Simulation summary

* Ti2InC MAX phase, ε_[0001] = -1.5%, uniaxial: r2SCAN meta-GGA frequency of the lowest Γ-point optical mode (negative values denote imaginary frequencies) 70.33 cm^-1
* Mg3Al3Sb3SO2 (space group Cm): HSE06 hybrid DFT (remark: doubtful: the cell's symmetry or starting geometry may have kept it from a lower structure) formation energy from the elements -1.06 eV/atom
* SrZnO2 (space group Cmcm): rigid-ion Morse (force field) (remark: doubtful: the cell is unstable against strain in DFT) Hill-averaged shear modulus GH 30.76 GPa, VRH Young's modulus 83.50 GPa, νH 0.357, polycrystalline P-wave velocity 5.015 km s⁻¹, polycrystalline shear wave velocity 2.364 km s⁻¹, Debye temperature derived from elastic moduli 329.0 K
* BeAlB (space group F-43m): vdW-DF2 formation energy from the elements -0.08 eV/atom
* Zr6AgIn (space group Pm-3): HSE06 hybrid DFT formation energy from the elements -0.12 eV/atom
* BaBiSe3 (space group C2/m): DFT-LDA effective mass of electrons 0.16 m₀
* Al4NAs3 (space group Amm2), (001) biaxial strain, ε = +1.5%: optB86b-vdW calculated band-gap energy 0.00 eV
* Ti2NbAl5 (space group I4/mmm): DFT-LDA formation energy from the elements -0.40 eV/atom
* AuBi3O6 (space group P2/m): DFT (PBEsol) (remark: doubtful: two programs disagree under PBEsol) hole effective mass mh* harmonically averaged over directions 1.323 m₀
* Sr2GeO4 (space group P21/m): revPBE0 calculated band-gap energy 6.10 eV
* CuAu-type CuInSe2, (001) biaxial strain, ε = +1.5%: DFT-LDA calculated band-gap energy 0.00 eV [experiment: unstrained CuInSe2 (phase not stated): band gap = 1.04 eV (bulk material)]
* Ruddlesden–Popper Sr3Ti2O7 (space group I4/mmm): rigid-ion Morse (force field) volume 13.1 Å^3/atom [experiment: volume = 12.92 Å³/atom (diffraction)]
* Pb4CdSe2Te3 (space group R3m): GFN1-xTB (tight binding) B0 77 GPa
* MgHf2Sn (space group P4/mmm): PET-OMAD-S (machine-learned potential) formation energy from the elements -0.21 eV/atom
* BaMnGa2Ge (space group P4/mmm), (100) biaxial strain, ε = +2.4%: AM05 calculated band-gap energy 0.00 eV
* PtNiSi (space group P42/mmc): r2SCAN meta-GGA (remark: without LO-TO splitting) highest-frequency Γ mode without LO–TO splitting 427 cm^-1
* CaAu5 (space group F-43m): r2SCAN meta-GGA λe-ph 0.517, electronic mean free path at T = 300 K 7.015 nm
* TiMnTe4 (space group P-3m1): rev-vdW-DF2 net magnetization 0.46 μB per atom
* Ba3MgO (space group Pm-3m), (001) biaxial strain, ε = -1%: r2SCAN meta-GGA frequency of the lowest Γ-point optical mode (negative values denote imaginary frequencies) 22.30 cm^-1
* Ir2PtZn4 (space group Cmmm): DFT (PBEsol) frequency of the lowest Γ-point optical mode (negative values denote imaginary frequencies) 66.81 cm^-1, λe-ph 0.297, electronic mean free path at T = 300 K 11.47 nm
* PdO2F (space group C2221): TM (remark: doubtful: it includes the strain energy of another functional's geometry) formation energy from the elements -0.55 eV/atom
* Co2B (space group I4/mcm), at 8 GPa: r2SCAN+SOC net magnetization 0.87 μB per atom [experiment: Co2B (Al2Cu type, I4/mcm) at ambient pressure: saturation moment per atom = 0.507 μB (bulk magnetic measurements)]
* Ti2CuGe (space group P4/mmm), -1% biaxial strain in the (001) plane: HSE06 hybrid DFT frequency of the lowest Γ-point optical mode (negative values denote imaginary frequencies) 133.2 cm^-1
* HfMoGe2 (space group Imm2): DFT-LDA formation energy from the elements -0.19 eV/atom